compound, symmetry, case, functional, remark, result, experiment
Sc₂GaGeO₂, "P-4m2, no. 115", -, DFT (PBEsol), -, bulk modulus 100 GPa, -
Ca4SbBr5, P2/m, -, r²SCAN+rVV10, -, formation energy per atom -2.02 eV per atom, -
GaVO4, P3121, -, r²SCAN+U, -, bulk modulus 16 GPa, -
Ba₃Pb₃Ti₅GeO₁₈, "Cm, no. 8", -, r2SCAN meta-GGA, -, average volume per atom 13.1 Å^3/atom, -
Ca₃AgHClF₃(017) surface, "Imm2, no. 44", -, r2SCAN meta-GGA, may be polar, surface energy 0.45 J/m2, -
intermetallic Sc₆Ag₅(121) surface, "Immm, no. 71", -, r2SCAN meta-GGA, -, surface energy 1.25 J/m2, -
1T-PtS2, P-3m1, -, "PBEsol, with the gap widened to HSE06's", -, ε∞ (scissor-corrected to the HSE06 gap) 17.6; ε_static (Eg widened to the HSE06 value) 19.0, -
MgNi, P4/mmm, "(212) surface, no spin", r2SCAN meta-GGA, -, surface energy 1.56 J/m2, -
CaPt3O6, C2/m, -, Boltzmann equation in r²SCAN, -, "coherence fraction κC/(κP + κC) at room temperature from r2SCAN BTE calculations 0.83 %; κL,max/κL,min at room temperature (r2SCAN, BTE) 4.41; lowest directional κL at room temperature (r2SCAN, phonon BTE) 6.26 W m⁻¹ K⁻¹; average phonon linewidth-to-frequency ratio at room temperature from the Boltzmann transport equation with r2SCAN 0.83 %; direction-averaged lattice contribution to the thermal conductivity at room temperature from Boltzmann transport theory at the r2SCAN level 18.99 W m⁻¹ K⁻¹", -
Na2TaNbO4, P-6m2, -, r2SCAN meta-GGA, -, formation energy per atom -2.45 eV per atom, -
LiSrCu₂Sb₂ (lithium strontium copper antimonide), "P-3m1, no. 164", -, r2SCAN meta-GGA, -, bulk resistivity at room temperature 26.6 μΩ·cm, -
intermetallic Sc₃Ru₄Sn(11-23) surface, "R3, no. 146", -, r2SCAN meta-GGA, -, surface energy 1.59 J/m2, -
MoSi2, Pnma, (101) surface, r2SCAN meta-GGA, -, electron work function 4.51 eV, MoSi2 (I4/mmm): work function 4.5 eV (approximate mid-value of reported values)
LaNi2As2, I4/mmm, -, "r²SCAN, from the Fermi surface", -, ⟨ħω_p⟩ 4.25 eV, -
Mg₁₅Ti₂O₁₄NF₄, "Pm, no. 6", -, "r²SCAN, from the optical spectrum", -, free-carrier plasma energy 2.04 eV, -
intermetallic TiAl₅, "P2/m, no. 10", spin-orbit: if heavy, r2SCAN meta-GGA, -, "α²F-weighted log-average phonon energy from r2SCAN, including any correction for SOC 23.1 meV; clean-limit λL (r2SCAN, SOC-corrected where applicable) 49 nm; ξ0 (clean limit, r2SCAN + any SOC correction) 2846 nm; product λ⟨ω²⟩ of EPC constant and mean square phonon frequency in r2SCAN, with any SOC correction 294 meV²", -
Be₂TeO₅, "C2/c, no. 15", -, r2SCAN meta-GGA, -, bulk modulus 125 GPa, -
Mg₂AsN₃, "Cmc2₁, no. 36", -, HSE06 hybrid DFT, -, theoretical min. direct gap 4.29 eV; theoretical energy gap including spin-orbit interaction 4.16 eV; crystal density 3.85 g/cm^3; E_compound − E_competing phases -87 meV/atom, -
zinc tantalate, "P4₂2₁2, no. 94", -, r²SCANh, -, average volume per atom 11.9 Å^3/atom, ZnTa2O6 (Pbcn): volume 11.32 Å³/atom (diffraction)
chalcopyrite MgSnAs₂, "I-42d, no. 122", -, an optimally tuned hybrid with spin-orbit coupling, -, theoretical Eg 1.29 eV, -
V₇SbO₂₀, "P1, no. 1", -, r²SCAN+rVV10, -, shear modulus 42 GPa; Young's modulus of elasticity 102 GPa, -
Hf₆Se₂S, "P-3m1, no. 164", -, r2SCAN meta-GGA, -, theoretical Eg 0.00 eV, -
stannite Cu₂HgSnTe₄(110) surface, -, -, r2SCAN meta-GGA, -, surface energy 0.34 J/m2, -
titanium dioxide, "P-31m, no. 162", -, "HSE06, of the electrons alone, at long wavelengths", -, optical anisotropy Δn 0.152; n 2.467, "TiO2 (phase not stated): refractive index 2.586; TiO2 (rutile, P42/mnm): size of the birefringence 0.287 (visible)"